formula & space group & system & experimental value & method & remark & result \\
\hline
hexagonal Ti$_3$Co$_3$Ge$_2$Si & P-6 & -1.5% biaxial strain parallel to (10-10) & - & WC & - & DOS within ~0.2 eV of E$_F$ 0.803 states/eV per atom \\
GeSi2C2Sn & Imm2 & at 9 GPa & - & DFT (r2SCAN) & - & volume per atom 14.2 Å3/atom \\
tetragonal Pb$_2$TiTaO$_6$ & P4/mmm & -1% uniaxial deformation along [100] & - & DFT (PBE) & - & DOS within ~0.2 eV of E$_F$ 0.301 states/eV per atom; degree of spin polarisation around E$_F$ 28.87 %; energy relative to the unstrained structure 1.085 meV/atom; uniaxial stress σ (positive in tension) -2.636 GPa \\
orthorhombic Ta$_2$TiSi$_6$ & C222 & -3% [010] uniaxial strain, lateral dimensions fixed & - & DFT (PBEsol) & - & DOS within ~0.2 eV of E$_F$ 0.224 states/eV per atom; energy relative to the unstrained structure 16.84 meV/atom; uniaxial stress σ (positive in tension) -13.11 GPa \\
monoclinic GeSn$_2$N$_4$ & P2$_1$/m & +1% uniaxial deformation along [001] & - & DFT (PBEsol) & - & calculated E$_g$ (direct) 0.511 eV \\
CrNbS4 & Cmmm & spins ferromagnetic & - & revPBE & - & calculated energy gap 0.00 eV \\
monoclinic HfZr$_2$TiO$_8$ & Cm & +2.25% [100] uniaxial strain, lateral dimensions fixed & - & PET-OMat-S+D3(BJ) (machine-learned potential) & - & energy relative to the unstrained structure 4.356 meV/atom; uniaxial stress σ (positive in tension) 4.570 GPa \\
cubic HfNbC$_2$ & Fd-3m & - & - & MACE-MPA-0 (machine-learned potential) & - & G$_H$ 193.3 GPa; VRH-averaged elastic modulus E 478.9 GPa; Γ-point frequency of the computational cell's topmost phonon branch 675.5 cm^-1; total energy with respect to the P4/mmm-ordered phase -10.61 meV/atom; Poisson's ratio ν$_H$ in the Hill approximation 0.238; speed of sound (longitudinal, polycrystalline) 7.393 km s⁻¹ \\
ZnSiN2 & P3m1 & +2.4% biaxial strain in the (0001) plane & - & DFT (PBEsol) & - & volume per atom 10.8 Å3/atom \\
trigonal TiSi$_3$C$_3$Sn & P3m1 & - & - & DFT (PBEsol) & - & net spin moment 0.04 μ_B/atom \\
B2 RuSc & - & - & volume 16.43 Å³/atom (diffraction) & DFT (LDA) & - & volume per atom 15.5 Å3/atom \\
trigonal SiC & P3m1 & - & - & DFT (PBE) & doubtful: it includes the strain energy of another functional's geometry & energy relative to the P63mc phase 0.97 meV/atom \\